Relaxed structures from a DFT study of interstitial Cr in MgF2 (P42/mnm)

They can include metastable forms and reference structures, such as a clean host or a free molecule. Learned potentials proposed many of the starting structures, and made any amorphous part.

A periodic cell (CrF52Mg26, charge +5, atomic moments summing to 2.8 μB), relaxed in r2SCAN with forces of up to 0.37 eV/Å left:
79
Lattice="9.2388 0 -3.0447 0 4.6194 -9.1341 4.6194 9.2388 0" pbc="T T T"
F 10.476 13.081 -10.795
F 10.213 8.468 -10.684
Mg 11.525 11.262 -10.693
Mg 6.946 7.191 -10.607
F 8.257 9.985 -10.615
F 7.996 5.372 -10.503
Mg 9.4 4.631 -9.216
F 10.617 6.129 -9.215
F 3.287 7.77 -9.156
F 12.479 12.387 -9.189
Cr 2.309 4.599 -9.127
Mg 6.519 4.575 -9.084
F 1.351 6.163 -9.124
F 5.919 6.331 -9.125
F 7.986 7.79 -9.083
Mg 4.616 9.226 -9.128
Mg 9.3 9.208 -9.092
F 5.944 10.683 -9.099
F 10.574 10.684 -9.108
F 7.889 12.286 -9.13
F 1.251 3.877 -7.807
F 3.356 5.344 -7.831
F 8.073 5.371 -7.812
F 5.671 3.732 -7.613
Mg 6.971 7.09 -7.56
F 10.293 8.383 -7.558
F 5.66 8.495 -7.564
F 3.624 9.926 -7.56
F 12.912 10.049 -7.559
Mg 11.536 11.38 -7.551
Mg 2.353 7.196 -7.545
F 8.356 9.989 -7.538
Mg 6.964 11.255 -7.534
F 3.241 3.134 -6.155
F 7.882 3.166 -6.162
Mg 4.624 4.561 -6.155
Mg 9.15 4.648 -6.169
F 5.918 6.099 -6.168
F 10.507 6.085 -6.16
F 3.368 7.746 -6.023
F 7.965 7.75 -6.005
Mg 4.653 9.215 -6.017
Mg 9.322 9.186 -5.996
F 5.906 10.716 -6.031
F 10.59 10.668 -6.003
Mg 2.307 2.298 -4.561
Mg 6.935 2.455 -4.614
F 0.955 3.787 -4.607
F 5.559 3.786 -4.607
F 10.115 3.846 -4.626
F 3.625 5.432 -4.649
F 8.178 5.451 -4.607
Mg 11.501 6.744 -4.604
Mg 2.353 6.918 -4.552
Mg 6.879 6.917 -4.569
F 12.802 10.103 -4.551
F 5.607 8.402 -4.471
F 8.279 10.047 -4.512
F 10.399 8.464 -4.352
F 3.328 3.119 -3.091
F 7.898 3.149 -3.057
Mg 4.581 4.62 -3.103
Mg 9.171 4.626 -3.073
F 10.486 6.043 -3.082
F 5.866 6.088 -3.095
Mg 11.953 9.259 -3.081
F 5.993 1.446 -2.975
F 1.372 1.462 -2.966
F 12.553 7.503 -3.039
F 3.314 7.736 -2.952
F 7.854 7.705 -2.951
Mg 4.608 9.274 -2.967
Mg 9.071 9.203 -2.947
Mg 2.269 2.582 -1.589
F 5.61 3.908 -1.561
F 3.573 5.34 -1.557
Mg 6.88 6.642 -1.573
F 3.359 0.721 -1.312
F 5.874 8.493 -1.291

A periodic cell (CrF52Mg26, charge +4, net moment 2 μB), relaxed in HSE06 with forces of up to 0.11 eV/Å left:
79
Lattice="9.2388 0 -3.0447 0 4.6194 -9.1341 4.6194 9.2388 0" pbc="T T T"
F 10.467 13.088 -10.789
F 10.215 8.471 -10.694
Mg 11.527 11.261 -10.695
Mg 6.946 7.194 -10.604
F 8.257 9.982 -10.605
F 8.005 5.366 -10.511
Mg 9.413 4.637 -9.203
F 10.611 6.139 -9.221
F 3.282 7.762 -9.154
F 12.481 12.391 -9.195
Cr 2.306 4.609 -9.129
Mg 6.52 4.573 -9.075
F 1.341 6.146 -9.124
F 5.916 6.326 -9.131
F 7.988 7.78 -9.086
Mg 4.617 9.226 -9.127
Mg 9.313 9.193 -9.085
F 5.951 10.692 -9.1
F 10.567 10.699 -9.118
F 7.89 12.308 -9.129
F 1.252 3.884 -7.817
F 3.352 5.338 -7.848
F 8.071 5.368 -7.824
F 5.663 3.73 -7.616
Mg 6.964 7.095 -7.554
F 10.31 8.395 -7.566
F 5.665 8.506 -7.581
F 3.628 9.93 -7.562
F 8.354 9.984 -7.553
F 12.903 10.043 -7.584
Mg 2.353 7.198 -7.541
Mg 6.971 11.249 -7.525
Mg 11.53 11.367 -7.543
F 3.251 3.128 -6.159
F 7.888 3.158 -6.167
Mg 9.146 4.654 -6.156
F 5.91 6.101 -6.184
F 10.497 6.097 -6.153
Mg 4.639 4.559 -6.124
F 3.379 7.733 -6.039
F 7.975 7.737 -6.012
Mg 4.668 9.203 -6.018
Mg 9.326 9.18 -6.009
F 5.899 10.733 -6.038
F 10.583 10.676 -5.998
Mg 2.307 2.297 -4.56
Mg 6.941 2.467 -4.622
F 0.958 3.797 -4.602
F 5.569 3.791 -4.581
F 10.118 3.851 -4.612
F 3.615 5.423 -4.644
F 8.163 5.44 -4.599
Mg 11.508 6.739 -4.611
Mg 6.865 6.908 -4.581
Mg 2.368 6.926 -4.54
F 5.618 8.411 -4.476
F 8.275 10.037 -4.518
F 12.808 10.104 -4.549
F 10.401 8.466 -4.341
F 3.334 3.101 -3.082
Mg 4.564 4.63 -3.102
Mg 9.159 4.641 -3.08
F 5.854 6.101 -3.082
F 10.484 6.055 -3.078
Mg 11.951 9.261 -3.09
F 5.991 1.444 -2.971
F 1.362 1.467 -2.962
F 7.906 3.136 -3.048
F 12.556 7.509 -3.035
Mg 9.059 9.196 -2.962
Mg 4.595 9.275 -2.996
F 3.323 7.733 -2.937
F 7.861 7.694 -2.944
Mg 2.261 2.584 -1.595
F 5.606 3.905 -1.558
Mg 6.88 6.635 -1.58
F 3.568 5.328 -1.539
F 3.363 0.711 -1.304
F 5.88 8.495 -1.271

A periodic cell (CrF52Mg26, charge +3, net moment 3 μB), relaxed in HSE06:
79
Lattice="9.2388 0 -3.0447 0 4.6194 -9.1341 4.6194 9.2388 0" pbc="T T T"
F 10.477 13.083 -10.785
F 10.223 8.473 -10.672
Mg 11.529 11.262 -10.695
Mg 6.943 7.191 -10.605
F 8.249 9.981 -10.627
F 7.995 5.37 -10.514
Mg 9.437 4.612 -9.246
F 10.568 6.164 -9.183
F 12.477 12.383 -9.188
Cr 2.308 4.606 -9.128
Mg 6.516 4.565 -9.068
F 1.339 6.208 -9.117
F 5.93 6.321 -9.127
F 3.281 7.801 -9.146
F 7.976 7.794 -9.087
Mg 4.617 9.227 -9.127
Mg 9.292 9.216 -9.086
F 5.952 10.652 -9.108
F 10.579 10.691 -9.112
F 7.896 12.245 -9.137
F 8.078 5.362 -7.83
F 1.213 3.827 -7.744
F 3.39 5.384 -7.743
F 5.683 3.717 -7.606
Mg 2.347 7.14 -7.558
Mg 6.967 7.087 -7.552
F 10.285 8.415 -7.554
F 5.645 8.474 -7.573
F 3.656 9.965 -7.551
F 8.326 9.993 -7.544
F 12.926 10.028 -7.549
Mg 6.955 11.309 -7.547
Mg 11.551 11.353 -7.536
F 7.895 3.156 -6.164
Mg 4.579 4.603 -6.181
Mg 9.169 4.635 -6.166
F 5.928 6.096 -6.177
F 10.494 6.101 -6.152
F 3.266 3.112 -6.13
F 7.978 7.734 -6.013
F 3.342 7.763 -6.043
Mg 4.671 9.197 -6.006
Mg 9.303 9.199 -5.999
F 5.924 10.704 -6.038
F 10.577 10.678 -6.001
Mg 2.307 2.298 -4.56
Mg 6.921 2.481 -4.629
F 0.956 3.792 -4.617
F 5.546 3.806 -4.616
F 10.146 3.841 -4.621
F 8.187 5.42 -4.611
F 3.609 5.455 -4.642
Mg 11.505 6.747 -4.613
Mg 6.885 6.886 -4.573
F 12.789 10.118 -4.559
Mg 2.348 6.948 -4.547
F 5.624 8.38 -4.478
F 8.277 10.042 -4.504
F 10.394 8.472 -4.335
F 3.309 3.13 -3.083
F 7.893 3.143 -3.053
Mg 4.562 4.638 -3.114
Mg 9.18 4.619 -3.079
F 10.496 6.04 -3.078
F 5.891 6.071 -3.076
Mg 11.956 9.269 -3.097
F 1.348 1.483 -2.99
F 5.995 1.451 -2.977
F 12.542 7.513 -3.038
F 7.903 7.67 -2.982
F 3.305 7.738 -2.943
Mg 4.654 9.231 -2.939
Mg 9.034 9.222 -2.918
Mg 2.279 2.525 -1.574
F 5.577 3.87 -1.569
Mg 6.886 6.695 -1.562
F 3.588 5.36 -1.547
F 3.401 0.769 -1.376
F 5.843 8.45 -1.377

A periodic cell (CrF52Mg26, charge +2, net moment 4 μB), relaxed in HSE06:
79
Lattice="9.2388 0 -3.0447 0 4.6194 -9.1341 4.6194 9.2388 0" pbc="T T T"
Mg 6.932 7.035 -10.652
F 8.293 10.079 -10.651
F 10.204 12.941 -10.717
F 8.253 5.542 -10.583
F 10.164 8.405 -10.648
Mg 11.524 11.448 -10.647
F 10.662 6.027 -9.197
F 12.443 12.463 -9.161
Cr 2.3 4.622 -9.128
Mg 5.036 4.588 -9.145
Mg 9.233 4.639 -9.099
F 6.05 6.142 -9.124
F 1.222 6.187 -9.125
F 3.22 7.81 -9.126
F 7.872 7.866 -9.128
Mg 4.609 9.242 -9.127
Mg 9.256 9.24 -9.105
F 5.998 10.674 -9.128
F 10.598 10.679 -9.098
F 7.997 12.298 -9.129
F 3.64 5.465 -7.768
F 5.529 12.991 -7.723
F 5.59 3.731 -7.556
F 8.303 5.54 -7.618
Mg 11.549 6.918 -7.579
Mg 6.971 7 -7.589
F 10.187 8.33 -7.608
F 5.56 8.387 -7.607
F 3.681 10.084 -7.587
F 8.317 10.081 -7.581
F 12.948 10.133 -7.6
Mg 11.586 11.524 -7.587
Mg 2.324 7.122 -7.526
Mg 6.904 11.356 -7.533
F 3.175 3.219 -6.159
F 7.844 3.21 -6.077
Mg 4.611 4.614 -6.075
Mg 9.183 4.646 -6.094
F 10.597 6.022 -6.108
F 5.954 6.071 -6.128
F 7.859 7.842 -6.057
Mg 4.631 9.221 -6.056
Mg 9.273 9.219 -6.071
F 10.614 10.654 -6.088
F 3.276 7.815 -6.03
F 5.964 10.65 -6.034
Mg 2.299 2.313 -4.56
Mg 6.871 2.34 -4.578
F 0.902 3.718 -4.564
F 5.509 3.732 -4.565
F 10.14 3.784 -4.584
F 3.663 5.499 -4.595
F 8.269 5.534 -4.557
Mg 6.907 6.946 -4.586
Mg 11.485 6.864 -4.576
F 8.316 10.146 -4.557
F 12.867 10.134 -4.608
F 10.154 8.325 -4.547
F 5.555 8.366 -4.525
F 3.254 3.215 -3.087
F 7.858 3.185 -3.066
Mg 4.587 4.644 -3.064
Mg 9.2 4.625 -3.06
F 5.942 6.05 -3.09
Mg 9.223 9.226 -3.065
F 1.423 1.407 -2.961
F 6.013 1.402 -3.004
F 10.585 5.998 -3.037
F 12.406 7.722 -3.04
F 3.263 7.794 -2.993
F 7.794 7.837 -2.968
Mg 4.607 9.251 -3.046
Mg 13.421 9.275 -3.02
Mg 2.315 2.509 -1.588
Mg 6.895 6.743 -1.594
F 5.537 3.78 -1.533
F 3.658 5.477 -1.513
F 3.689 0.875 -1.397
F 5.578 8.399 -1.352

A periodic cell (CrF52Mg26, charge +1, net moment 5 μB), relaxed in HSE06:
79
Lattice="9.2388 0 -3.0447 0 4.6194 -9.1341 4.6194 9.2388 0" pbc="T T T"
Mg 6.941 7.01 -10.661
F 8.293 10.089 -10.67
F 10.181 12.948 -10.682
F 8.275 5.536 -10.617
F 10.164 8.395 -10.629
Mg 11.515 11.474 -10.638
F 10.656 6.009 -9.184
Cr 2.299 4.622 -9.127
Mg 4.942 4.637 -9.125
Mg 9.22 4.62 -9.114
F 6.103 6.102 -9.124
F 1.193 6.244 -9.13
F 3.206 7.853 -9.129
F 7.856 7.874 -9.13
Mg 4.609 9.242 -9.127
Mg 9.233 9.255 -9.111
F 6.012 10.632 -9.125
F 10.609 10.656 -9.097
F 8.026 12.239 -9.124
F 12.405 12.473 -9.133
F 5.575 3.727 -7.561
F 8.326 5.549 -7.616
F 3.809 5.618 -7.625
Mg 11.527 6.92 -7.599
Mg 6.97 6.988 -7.584
F 10.146 8.323 -7.609
F 5.535 8.355 -7.602
F 3.698 10.12 -7.589
F 8.306 10.094 -7.569
F 12.955 10.152 -7.601
Mg 11.567 11.531 -7.588
F 5.403 12.862 -7.619
Mg 2.329 7.07 -7.55
Mg 6.894 11.412 -7.547
F 3.177 3.237 -6.135
F 7.834 3.219 -6.078
Mg 4.62 4.638 -6.07
Mg 9.197 4.636 -6.096
F 6.027 6.043 -6.091
F 10.606 6.011 -6.109
F 7.851 7.854 -6.055
Mg 4.623 9.225 -6.06
Mg 9.26 9.229 -6.07
F 10.622 10.645 -6.087
F 3.225 7.858 -6.035
F 6.001 10.614 -6.034
Mg 2.299 2.313 -4.56
Mg 6.89 2.333 -4.577
F 0.885 3.7 -4.565
F 5.502 3.712 -4.565
F 10.151 3.77 -4.596
F 3.685 5.532 -4.579
F 8.31 5.541 -4.556
Mg 6.929 6.944 -4.566
Mg 11.487 6.877 -4.581
F 12.882 10.137 -4.603
F 8.333 10.165 -4.556
F 5.532 8.332 -4.542
F 10.13 8.316 -4.549
F 3.216 3.25 -3.086
F 7.848 3.208 -3.068
Mg 4.595 4.64 -3.06
Mg 9.223 4.609 -3.054
F 5.993 6.006 -3.085
Mg 9.236 9.245 -3.05
F 1.422 1.389 -2.985
F 6.051 1.392 -3.031
F 10.601 5.991 -3.035
F 3.19 7.822 -3.029
F 12.353 7.763 -3.041
F 7.8 7.855 -2.981
Mg 4.598 9.227 -3.05
Mg 13.515 9.228 -3.04
Mg 2.324 2.452 -1.573
Mg 6.889 6.794 -1.571
F 3.815 1.003 -1.501
F 5.52 3.745 -1.532
F 3.683 5.51 -1.518
F 5.409 8.247 -1.495

A periodic cell (CrF52Mg26, net moment 4 μB), relaxed in HSE06 with forces of up to 0.11 eV/Å left:
79
Lattice="9.2388 0 -3.0447 0 4.6194 -9.1341 4.6194 9.2388 0" pbc="T T T"
F 9.823 6.125 -11.924
F 8.378 10.102 -10.663
Mg 6.842 7.027 -10.557
F 10.198 8.345 -10.62
Mg 11.521 11.506 -10.62
F 10.126 12.932 -10.61
F 8.052 5.485 -10.333
Cr 1.787 4.688 -9.163
F 7.765 12.455 -9.157
Mg 9.261 4.583 -9.078
Mg 4.604 4.83 -9.145
F 10.659 6.002 -9.141
F 7.835 7.891 -9.096
F 3.201 7.978 -9.118
Mg 9.279 9.211 -9.121
Mg 4.633 9.276 -9.097
F 6.086 10.586 -9.122
F 10.646 10.61 -9.115
F 12.453 12.426 -9.12
F 6.003 6.142 -9.024
F 5.5 3.717 -7.671
F 8.397 5.549 -7.565
Mg 2.374 6.95 -7.62
F 10.158 8.306 -7.595
F 5.557 8.351 -7.581
F 8.371 10.139 -7.614
F 3.755 10.194 -7.585
F 12.982 10.154 -7.612
Mg 11.549 11.556 -7.634
Mg 6.981 6.942 -7.548
Mg 6.926 11.436 -7.538
F 5.505 12.797 -7.462
F 3.899 5.686 -7.421
F 3.255 3.192 -6.096
F 7.812 3.293 -6.136
Mg 4.683 4.595 -6.073
Mg 9.3 4.59 -6.074
F 10.694 5.971 -6.103
F 3.197 7.894 -6.069
F 7.885 7.856 -6.053
Mg 4.629 9.229 -6.072
Mg 9.284 9.244 -6.096
F 10.623 10.689 -6.119
F 6.147 5.95 -6.044
F 6.095 10.547 -6.022
F 12.888 10.188 -4.816
Mg 6.935 2.409 -4.659
Mg 2.362 2.297 -4.554
F 10.183 3.631 -4.574
F 3.756 5.55 -4.579
Mg 2.33 6.916 -4.588
Mg 6.999 6.903 -4.565
Mg 11.56 6.876 -4.598
F 5.551 8.259 -4.599
F 10.191 8.294 -4.596
F 8.443 10.164 -4.558
F 0.924 3.661 -4.546
F 5.496 3.663 -4.529
F 8.415 5.5 -4.543
F 6.392 1.195 -3.124
F 1.506 1.335 -3.075
F 3.199 3.308 -3.082
Mg 4.597 4.661 -3.051
F 6.104 5.909 -3.111
F 3.213 7.827 -3.065
Mg 4.691 9.188 -3.091
Mg 9.31 9.167 -3.078
Mg 8.242 0.398 -3.011
F 7.798 3.206 -3.023
Mg 9.308 4.536 -3.045
F 10.666 5.984 -3.046
F 7.887 7.806 -3.032
F 12.364 7.836 -3.035
F 4.25 1.259 -1.791
F 5.505 8.102 -1.686
Mg 6.941 6.779 -1.587
Mg 2.511 2.271 -1.539
F 5.505 3.763 -1.527
F 3.768 5.579 -1.509

A periodic cell (CrF52Mg26, charge -1, net moment 5 μB), relaxed in HSE06:
79
Lattice="9.2388 0 -3.0447 0 4.6194 -9.1341 4.6194 9.2388 0" pbc="T T T"
F 9.874 6.151 -11.652
F 8.349 10.052 -10.689
Mg 6.606 6.905 -10.588
F 10.222 8.402 -10.581
Mg 11.486 11.517 -10.62
F 10.143 12.985 -10.609
F 7.921 5.43 -10.303
Cr 1.868 4.727 -9.592
Mg 9.241 4.605 -9.116
Mg 4.534 4.69 -9.07
F 10.627 6.014 -9.077
F 7.783 7.825 -9.14
F 3.217 7.979 -9.083
Mg 9.201 9.205 -9.11
Mg 4.62 9.325 -9.082
F 10.596 10.629 -9.097
F 6.035 10.66 -9.114
F 12.471 12.388 -9.116
F 8.036 12.157 -9.015
F 5.899 6.088 -8.928
F 0.912 3.682 -7.565
F 5.557 3.723 -7.579
F 8.371 5.524 -7.556
Mg 2.28 6.892 -7.64
Mg 6.968 6.933 -7.566
F 10.139 8.308 -7.598
F 5.562 8.376 -7.582
F 12.951 10.123 -7.624
F 3.716 10.198 -7.572
Mg 6.922 11.494 -7.562
Mg 11.547 11.538 -7.625
F 8.288 10.043 -7.546
F 3.751 5.58 -7.377
F 3.262 3.191 -6.082
F 7.848 3.247 -6.133
Mg 9.317 4.569 -6.078
F 10.679 5.987 -6.096
F 7.885 7.815 -6.058
F 3.198 7.864 -6.09
Mg 4.613 9.222 -6.085
Mg 9.272 9.219 -6.068
F 6.033 10.608 -6.061
F 10.647 10.647 -6.104
Mg 4.676 4.598 -6.037
F 6.108 5.969 -6.043
F 13.045 10.226 -4.775
Mg 2.34 2.32 -4.591
Mg 6.978 2.365 -4.647
F 10.218 3.625 -4.568
F 0.914 3.686 -4.588
F 8.394 5.441 -4.553
F 3.783 5.591 -4.553
Mg 2.325 6.935 -4.582
Mg 7.007 6.882 -4.568
Mg 11.532 6.908 -4.577
F 5.555 8.265 -4.616
F 10.132 8.279 -4.566
F 8.409 10.173 -4.56
F 5.529 3.66 -4.512
F 6.513 1.05 -3.254
F 1.473 1.379 -3.168
F 3.172 3.402 -3.154
F 6.121 5.945 -3.098
F 7.927 7.766 -3.084
F 3.169 7.871 -3.06
Mg 4.699 9.2 -3.111
Mg 8.388 0.387 -2.952
F 7.769 3.158 -3.002
Mg 9.293 4.484 -3.035
Mg 4.634 4.699 -3.033
F 10.635 5.988 -3.039
F 12.38 7.832 -3.023
Mg 9.256 9.246 -3.01
F 4.641 1.68 -1.998
F 5.418 8.034 -1.718
Mg 2.697 2.321 -1.591
F 5.57 3.916 -1.48
F 3.717 5.583 -1.511
Mg 7.015 6.827 -1.549

A periodic cell (CrF52Mg26, charge -2, net moment 4 μB), relaxed in HSE06:
79
Lattice="9.2388 0 -3.0447 0 4.6194 -9.1341 4.6194 9.2388 0" pbc="T T T"
F 7.931 9.869 -10.86
F 10.447 13.034 -10.934
F 8.369 5.53 -10.726
Mg 6.966 6.948 -10.673
Mg 11.603 11.455 -10.691
F 10.034 8.538 -10.618
F 9.008 11.5 -9.636
F 6.226 5.933 -9.154
Mg 4.65 9.235 -9.184
Mg 9.089 9.543 -9.154
Mg 5.359 4.015 -9.06
Mg 9.104 4.696 -9.106
F 10.494 6.125 -9.125
F 1.294 6.292 -9.111
F 7.809 7.903 -9.108
F 3.128 7.991 -9.128
F 6.087 10.505 -9.091
Mg 4.754 13.619 -9.125
F 7.501 3.376 -9.04
F 10.996 10.425 -9.04
Cr 2.929 4.81 -8.915
Mg 6.899 6.95 -7.608
Mg 11.454 6.984 -7.624
F 5.468 8.273 -7.625
F 10.009 8.355 -7.622
F 3.776 10.137 -7.641
F 13.137 10.215 -7.594
Mg 6.851 11.714 -7.615
F 8.301 5.567 -7.546
Mg 2.167 7.232 -7.523
F 8.285 10.233 -7.481
Mg 11.668 11.392 -7.489
F 3.604 6.029 -7.284
F 5.068 12.632 -7.306
F 5.755 3.515 -7.213
Mg 4.521 4.673 -6.18
Mg 9.204 4.634 -6.088
F 6.013 6.023 -6.083
F 10.592 6.036 -6.103
F 7.774 7.86 -6.064
F 12.319 7.914 -6.137
Mg 4.653 9.234 -6.105
Mg 9.187 9.234 -6.07
F 6.064 10.576 -6.062
F 7.961 3.111 -5.998
F 3.124 3.291 -5.964
F 3.077 8.07 -5.975
F 10.738 10.475 -6.021
Mg 2.247 2.308 -4.557
F 0.797 3.712 -4.573
F 5.503 3.696 -4.571
F 10.13 3.823 -4.576
F 8.286 5.547 -4.609
F 3.657 5.604 -4.574
Mg 11.519 6.939 -4.592
F 5.502 8.316 -4.582
F 10.085 8.306 -4.562
F 8.316 10.18 -4.552
Mg 6.925 2.262 -4.548
Mg 6.881 6.927 -4.537
F 12.978 10.07 -4.511
F 6.002 1.438 -3.058
F 7.877 3.138 -3.107
F 3.107 3.353 -3.104
Mg 4.61 4.649 -3.102
Mg 9.13 4.649 -3.075
F 5.966 6.014 -3.114
F 10.597 6 -3.058
F 12.502 7.708 -3.103
F 7.844 7.847 -3.056
F 1.36 1.44 -3.008
Mg 4.598 9.22 -3.038
Mg 9.205 9.291 -3.012
F 3.662 1.16 -1.697
F 5.318 8.081 -1.735
Mg 2.27 2.475 -1.556
F 5.469 3.652 -1.564
F 3.681 5.521 -1.561
Mg 7.027 7.037 -1.376

A periodic cell (CrF52Mg26, charge +6), relaxed in HSE06 with forces of up to 0.39 eV/Å left:
79
Lattice="9.2388 0 -3.0447 0 4.6194 -9.1341 4.6194 9.2388 0" pbc="T T T"
F 10.474 13.1 -10.791
F 10.2 8.445 -10.702
Mg 11.554 11.281 -10.69
Mg 6.939 7.231 -10.589
F 8.302 10.027 -10.585
F 7.952 5.418 -10.436
F 8.123 12.408 -9.479
F 10.631 6.078 -9.23
Mg 4.524 9.246 -9.203
F 5.92 10.742 -9.236
F 12.471 12.442 -9.163
Mg 6.494 4.63 -9.096
Mg 9.347 4.656 -9.088
F 5.915 6.405 -9.06
F 3.272 7.763 -9.088
F 7.984 7.883 -9.082
Mg 9.397 9.212 -9.089
F 10.616 10.72 -9.116
F 1.514 5.934 -9.022
Cr 2.413 4.318 -8.841
F 0.895 4.063 -8.005
F 3.412 5.374 -7.824
F 8.078 5.402 -7.758
F 5.626 3.804 -7.606
Mg 7.055 7.132 -7.565
F 10.357 8.36 -7.59
F 5.828 8.722 -7.572
F 3.692 9.952 -7.553
F 12.881 10.091 -7.564
Mg 6.739 10.473 -7.569
Mg 2.332 7.215 -7.491
F 8.52 10.072 -7.531
Mg 11.52 11.428 -7.53
F 7.435 12.511 -7.414
F 5.958 6.277 -6.185
F 7.868 3.204 -6.143
Mg 9.165 4.649 -6.091
Mg 4.879 4.739 -6.078
F 10.501 6.077 -6.145
F 3.42 7.68 -6.024
F 8.006 7.842 -6.03
Mg 4.594 9.207 -5.953
Mg 9.441 9.176 -5.995
F 10.636 10.683 -5.983
F 5.896 10.771 -5.944
F 3.565 5.28 -4.751
Mg 6.968 2.455 -4.592
F 5.523 3.72 -4.606
F 0.986 3.761 -4.558
F 10.106 3.781 -4.566
F 8.183 5.5 -4.574
Mg 11.489 6.75 -4.603
Mg 6.917 7.017 -4.599
Mg 2.374 6.857 -4.527
F 5.609 8.476 -4.453
F 8.271 10.087 -4.537
F 12.828 10.094 -4.493
Mg 2.15 2.151 -4.347
F 10.405 8.473 -4.329
F 5.798 6.07 -3.232
Mg 4.507 4.56 -3.131
Mg 9.175 4.651 -3.073
F 10.519 6.039 -3.059
F 3.293 3.008 -3.009
F 7.886 3.179 -3.03
F 12.572 7.511 -3.039
F 7.81 7.749 -2.956
Mg 9.075 9.217 -2.973
Mg 4.486 9.27 -2.987
Mg 11.961 9.271 -3.032
F 5.984 1.453 -2.942
F 3.323 7.698 -2.95
F 1.334 1.343 -2.791
Mg 6.846 6.52 -1.751
F 5.597 3.947 -1.568
F 3.523 5.312 -1.594
Mg 2.248 2.505 -1.482
F 6.041 8.476 -1.08
F 3.351 0.662 -1.048

A periodic cell (CrF52Mg26, charge +6, net moment 4 μB), relaxed in HSE06 with forces of up to 0.24 eV/Å left:
79
Lattice="9.2388 0 -3.0447 0 4.6194 -9.1341 4.6194 9.2388 0" pbc="T T T"
F 10.476 13.083 -10.769
F 8.213 9.972 -10.658
Mg 11.522 11.262 -10.699
Mg 6.95 7.193 -10.601
F 10.259 8.48 -10.639
F 7.997 5.372 -10.531
Mg 9.392 4.583 -9.313
F 10.565 6.126 -9.273
F 3.266 7.808 -9.178
Mg 9.268 9.295 -9.171
F 12.474 12.393 -9.212
Cr 2.307 4.602 -9.127
Mg 6.531 4.6 -9.088
F 1.359 6.162 -9.123
F 5.972 6.367 -9.075
F 8.097 7.784 -9.108
Mg 4.616 9.228 -9.127
F 5.967 10.645 -9.078
F 10.564 10.69 -9.108
F 7.879 12.29 -9.134
F 8.107 5.371 -7.853
F 1.255 3.857 -7.841
F 3.352 5.315 -7.832
F 5.692 3.763 -7.614
Mg 2.388 7.179 -7.572
Mg 7.102 7.155 -7.58
F 3.613 9.918 -7.578
F 12.882 10.089 -7.611
Mg 11.516 11.395 -7.554
F 5.66 8.424 -7.518
F 8.436 9.9 -7.538
Mg 6.986 11.173 -7.526
F 10.641 8.403 -7.219
Mg 9.17 4.554 -6.308
F 3.274 3.01 -6.17
F 7.925 3.095 -6.172
F 10.474 6.021 -6.196
F 12.249 7.883 -6.186
Mg 4.627 4.357 -6.113
F 6.225 5.95 -5.977
F 3.373 7.672 -6.025
F 7.997 7.812 -5.969
Mg 4.612 9.211 -6.03
F 5.924 10.669 -6.029
F 10.547 10.738 -5.993
Mg 9.301 9.28 -5.856
F 7.827 5.431 -4.948
F 1.002 3.801 -4.714
F 3.712 5.363 -4.708
Mg 2.345 6.658 -4.666
Mg 2.306 2.297 -4.56
Mg 6.956 2.438 -4.611
F 5.59 3.744 -4.553
F 10.035 3.936 -4.625
Mg 11.369 6.679 -4.585
F 12.78 10.07 -4.551
Mg 6.887 7.178 -4.451
F 5.522 8.473 -4.414
F 8.231 10.035 -4.407
F 10.366 8.463 -4.313
F 7.909 3.143 -3.058
F 3.309 3.166 -3.093
Mg 4.621 4.624 -3.091
F 10.374 6.048 -3.055
F 5.859 6.162 -3.093
F 12.5 7.467 -3.09
Mg 11.941 9.234 -3.077
F 5.997 1.44 -2.952
Mg 9.204 4.539 -2.991
Mg 4.607 9.475 -3.007
F 1.339 1.587 -2.95
F 7.909 7.708 -2.892
Mg 9.08 9.25 -2.854
Mg 2.247 2.664 -1.596
F 3.572 5.409 -1.602
F 5.619 3.917 -1.543
Mg 6.847 6.656 -1.548
F 3.358 0.74 -1.279
F 5.881 8.521 -1.29

A periodic cell (CrF52Mg26, charge +5, net moment 1 μB), relaxed in HSE06 with forces of up to 0.26 eV/Å left:
79
Lattice="9.2388 0 -3.0447 0 4.6194 -9.1341 4.6194 9.2388 0" pbc="T T T"
F 10.469 13.083 -10.793
F 10.213 8.464 -10.681
Mg 11.521 11.26 -10.696
Mg 6.951 7.193 -10.603
F 8.26 9.99 -10.618
F 8.002 5.37 -10.506
Mg 9.407 4.634 -9.217
F 10.615 6.134 -9.214
F 3.281 7.773 -9.156
F 12.479 12.391 -9.19
Cr 2.305 4.613 -9.127
Mg 6.519 4.576 -9.089
F 1.344 6.143 -9.128
F 5.923 6.328 -9.122
F 7.99 7.791 -9.085
Mg 4.617 9.227 -9.127
Mg 9.299 9.212 -9.092
F 5.953 10.681 -9.099
F 10.576 10.689 -9.108
F 7.885 12.312 -9.127
F 1.25 3.88 -7.819
F 3.356 5.339 -7.841
F 8.075 5.373 -7.81
F 5.673 3.737 -7.621
Mg 6.976 7.097 -7.567
F 5.652 8.487 -7.558
F 3.621 9.929 -7.565
F 12.912 10.044 -7.557
Mg 2.354 7.198 -7.546
F 10.289 8.388 -7.548
F 8.351 9.993 -7.542
Mg 6.957 11.25 -7.525
Mg 11.537 11.379 -7.549
F 3.241 3.129 -6.153
F 7.884 3.16 -6.159
Mg 4.625 4.537 -6.161
Mg 9.16 4.635 -6.173
F 5.913 6.098 -6.156
F 10.513 6.084 -6.16
F 3.366 7.74 -6.02
F 7.959 7.75 -6.005
Mg 4.643 9.221 -6.025
Mg 9.312 9.199 -5.992
F 5.903 10.712 -6.026
F 10.588 10.674 -6.006
F 3.633 5.44 -4.652
Mg 2.307 2.298 -4.56
Mg 6.935 2.455 -4.616
F 0.96 3.792 -4.615
F 5.56 3.79 -4.608
F 10.121 3.841 -4.624
F 8.184 5.446 -4.617
Mg 11.496 6.737 -4.598
Mg 2.334 6.919 -4.559
Mg 6.899 6.916 -4.561
F 5.601 8.394 -4.468
F 8.273 10.043 -4.506
F 12.798 10.097 -4.544
F 10.398 8.461 -4.356
F 3.329 3.121 -3.093
F 7.895 3.146 -3.057
Mg 4.59 4.612 -3.095
Mg 9.174 4.621 -3.072
F 10.482 6.043 -3.08
F 5.866 6.093 -3.101
Mg 11.952 9.258 -3.076
F 5.993 1.443 -2.974
F 1.372 1.467 -2.969
F 12.549 7.506 -3.043
F 3.32 7.736 -2.964
Mg 4.608 9.297 -2.959
F 7.857 7.7 -2.95
Mg 9.066 9.201 -2.949
Mg 2.276 2.582 -1.593
F 5.612 3.905 -1.555
F 3.581 5.347 -1.562
Mg 6.879 6.635 -1.576
F 3.365 0.715 -1.303
F 5.877 8.494 -1.278
